DFT results

Cu2ZnGeTe4 (space group I-4), P substituting for Cu (site 2 of 2), 12.5% P / r2SCAN meta-GGA / calculated E_LUMO − E_HOMO: 0.000 eV
CaPd2Ag4 (space group I4/mmm), neutral Ag interstitial, 28-atom cell, from the pure elements / r2SCAN meta-GGA / formation enthalpy: 2.7 eV
Mo₃Zn (space group Pm3̄n), Mo-site vanadium, 1/24 substitution / DFT (PBEsol) / substitution energy: 0.0 eV
Ga₂Al₂AsSb₃ (space group Pm), neutral Ga vacancy (V_Ga) (site 2 of 4), 32-atom supercell, referenced to the pure elements / DFT-LDA (remark: doubtful: it includes the strain energy of another functional's geometry) / formation enthalpy: 2.3 eV
ThFeH6 (space group R-3m), U substituting for Th, 1 in 4 / TASK / net spin magnetization integrated over the cell: 2 μB / maximum spin magnetic moment on a single atom: 2.107 μB
(112̄0) CrAlF₆ surface (space group R3̄), 5.0-Å-thick slab / PBEsol+SOC (remark: doubtful: it includes the strain energy of another functional's geometry) / γ_surf: 0.9 J/m2
CsIBr2 (space group R-3m), (11-20) surface, 9.6 Å film / HSE06 hybrid DFT / γ_surf: 0.1 J/m2
HfTiO₄ (space group P2/c) / SevenNet-0 (machine-learned potential) (remark: doubtful: the cells may differ in a second way, such as a distortion that only some of them made, so their differences needn't come from the stated change) / enthalpy of formation: -3.3 eV per atom [lab value: HfTiO4 (orthorhombic alpha-PbO2 type, disordered, Pbcn): formation enthalpy -2034 kJ/mol (powder, 298 K, oxide-melt solution calorimetry with tabulated oxide enthalpies)]
Ba₃ScFe₂O₉ (space group P3̄m1), neutral Ba vacancy (V_Ba) (site 1 of 2), calculated in a cell of 30 atoms / HSE12s / net spin magnetization integrated over the cell: 18 μB / maximum spin magnetic moment on a single atom: 3.857 μB
FeCoGaSi (space group F-43m) / DFT (PBEsol) / lattice parameter along the a axis: 5.575 Å / density ρ: 8.149 g/cm3 / mean nearest-neighbour distance: 2.414 Å / shortest interatomic distance: 2.414 Å
Mo₄Se₅Te₃ (space group Pm), neutral Te vacancy (V_Te) (site 2 of 3), 24-atom supercell, referenced to the pure elements / rVV10 / formation enthalpy: 2.3 eV
NbW₃Se₇Te (space group P3m1), neutral W vacancy (V_W) (site 2 of 3), 48-atom supercell, referenced to the pure elements / mBEEF (remark: doubtful: it includes the strain energy of another functional's geometry) / formation enthalpy: 3.2 eV
(100) ZnP₂ surface (space group Pna2₁), 18.4-Å-thick slab / MS-PBEl / electron affinity: 3.3 eV
Ru₄NiSi₅ (space group C2/m) / DFT (PBEsol) (remark: without LO-TO splitting) / highest optical phonon frequency at Γ: 355 cm⁻¹
BaLaCuO4 (space group I4mm), neutral O vacancy (next to 1 Cu and 1 La), 35-atom cell / DFT (PBEsol) / near-Fermi-level density of states (DOS, window half-width ≈ 0.4 eV): 0.291 states/eV per atom
(100) Pd₂NiF₈ surface (space group C2/m), 8.9-Å-thick slab / HSE06 hybrid DFT (remark: not the ground state; doubtful) / electron affinity: 7.3 eV
In4Se3S, sheet / HSE06 hybrid DFT (remark: doubtful) / ionization potential (IP): 6.6 eV
Ta₂W₂Se₇Te (space group Pm) / HSE06 hybrid DFT / near-Fermi-level density of states (DOS, window half-width ≈ 0.4 eV): 0.319 states/eV per atom
HfAgZn (space group P6̄2m), neutral Ag antisite on the Hf site (Ag_Hf), 27-atom supercell, referenced to the pure elements / HSE06 hybrid DFT (remark: doubtful: it includes the strain energy of another functional's geometry) / formation enthalpy: 0.6 eV
RbHgTlCl₆ (space group P312) / HSE06 hybrid DFT / electron effective mass: 0.79 m_e
SrSeO₄ (space group Cmcm) / HSE06 hybrid DFT / calculated band gap Eg: 6.1 eV
(100) CaMgP surface (space group I4/mmm), 6.1-Å-thick slab / r2SCAN meta-GGA / mean nearest-neighbour distance: 2.813 Å / height difference between the highest and lowest nuclei in the film: 4.808 Å / shortest interatomic distance: 2.665 Å
Ti₂MoSi₂ (space group P4/mbm), Mo-site W (W_Mo), 1/6 substitution / DFT-LDA (remark: doubtful: it includes the strain energy of another functional's geometry) / substitution energy: 0.2 eV
θ-MnN (space group I4/mmm), Sb substituting for Mn, 1 in 16 / r2SCAN meta-GGA / near-Fermi-level density of states (DOS, window half-width ≈ 0.4 eV): 0.299 states/eV per atom / spin polarisation near the Fermi level: 4.37 % / net spin magnetization integrated over the cell: 3.099 μB / maximum spin magnetic moment on a single atom: 3.760 μB
VSiSb (space group P4/nmm) / rVV10 / near-Fermi-level density of states (DOS, window half-width ≈ 0.4 eV): 0.308 states/eV per atom
Ta₂VO₆ (space group P3̄1m), neutral vanadium interstitial, calculated in a cell of 27 atoms / r2SCAN meta-GGA / maximum atomic displacement in the host lattice: 2.045 Å
(001) Fr₅HF₄ surface (space group I4/m), 12.3-Å-thick slab / HSE06 hybrid DFT (remark: doubtful) / calculated band gap Eg: 3.2 eV
NpAu₂Si₂ (space group I4/mmm), neutral Si vacancy (V_Si), calculated in a cell of 25 atoms / PBEsol+D3(BJ)-ATM / near-Fermi-level density of states (DOS, window half-width ≈ 0.4 eV): 1.556 states/eV per atom / spin polarisation near the Fermi level: 77.82 % / net spin magnetization integrated over the cell: 19.43 μB / maximum spin magnetic moment on a single atom: 3.572 μB
Mg₃Pt₄Zn (space group C2/m), Mg-site Pb (Pb_Mg) (next to 8 Pt and 4 Zn), 1/12 substitution / HSEsol (remark: doubtful) / near-Fermi-level density of states (DOS, window half-width ≈ 0.4 eV): 0.199 states/eV per atom
YCo₄Sn₆ (space group I4̄2m) / OFR2 (remark: doubtful: it includes the strain energy of another functional's geometry) / enthalpy of formation: -0.2 eV per atom
InGa₃S₄ (space group R3m), neutral S vacancy (V_S) (site 1 of 4), 32-atom supercell, referenced to the pure elements / r2SCAN+D3(BJ) / formation enthalpy: 3.7 eV
delafossite CuAlO₂ (space group R3̄m), Cu-site Pd (Pd_Cu), 1/16 substitution / DFT (PBEsol) / net spin magnetization integrated over the cell: 1 μB / maximum spin magnetic moment on a single atom: 0.264 μB